We ran PET-OMat-S (machine-learned potential) on double perovskite Cs2AgGaBr6 (space group Fm-3m) and found that its atomic volume is 33.1 A^3/atom. We ran MACE-MPA-0 (machine-learned potential) on tetragonal Fe₇CoNi₆ (space group No. 123) (uniaxial strain ∥ [001]: -1.2%) and found that its atomic volume is 11.4 A^3/atom. We ran MACE-MPA-0 (machine-learned potential) on hexagonal Ag₄Bi₃Sb (space group No. 187) and found that its atomic volume is 25.9 A^3/atom. Experiment gives TiN (Fm-3m) at ambient pressure a volume of 9.49 Å³/atom (diffraction). When TiN (at p = 3 GPa) is calculated with GFN1-xTB (tight binding), the atomic volume is 9.1 A^3/atom. When tetragonal Pb₂SnTi₃O₉ (space group No. 123) (at p = 4 GPa) is calculated with MACE-MPA-0 (machine-learned potential), the atomic volume is 12.2 A^3/atom. Experiment gives La2Zr2O7 (Fd-3m) a volume of 14.35 Å³/atom (diffraction). We ran PBEsol on La₂Zr₂O₇ pyrochlore and found that its atomic volume is 14.1 A^3/atom. When tetragonal Zn₅Se₄Te (space group No. 119) is calculated with optB88-vdW, the atomic volume is 25.0 A^3/atom. In the lab, unstrained WPO5 (Pna21) shows a volume of 13.67 Å³/atom (diffraction). When orthorhombic WPO₅ (space group No. 62) (-0.5% isotropic strain within the (001) plane) is calculated with PBEsol, the atomic volume is 14.1 A^3/atom. When ScInAlGaN4 (space group Imma) is calculated with PET-OMat-S (machine-learned potential), the atomic volume is 10.7 A^3/atom. As measured, unstrained NiZn (P4/mmm) has a volume of 12.19 Å³/atom (diffraction). When tetragonal NiZn (uniaxial strain ∥ [100]: -1.5%) is calculated with PET-OMat-S (machine-learned potential), the atomic volume is 12.0 A^3/atom. We ran PBE on trigonal MgSiN₂ (space group No. 156) and found that its atomic volume is 11.1 A^3/atom. When orthorhombic GaB₃N₂As₂ (space group No. 25) (at p = 8 GPa) is calculated with rev-vdW-DF2, the atomic volume is 12.2 A^3/atom.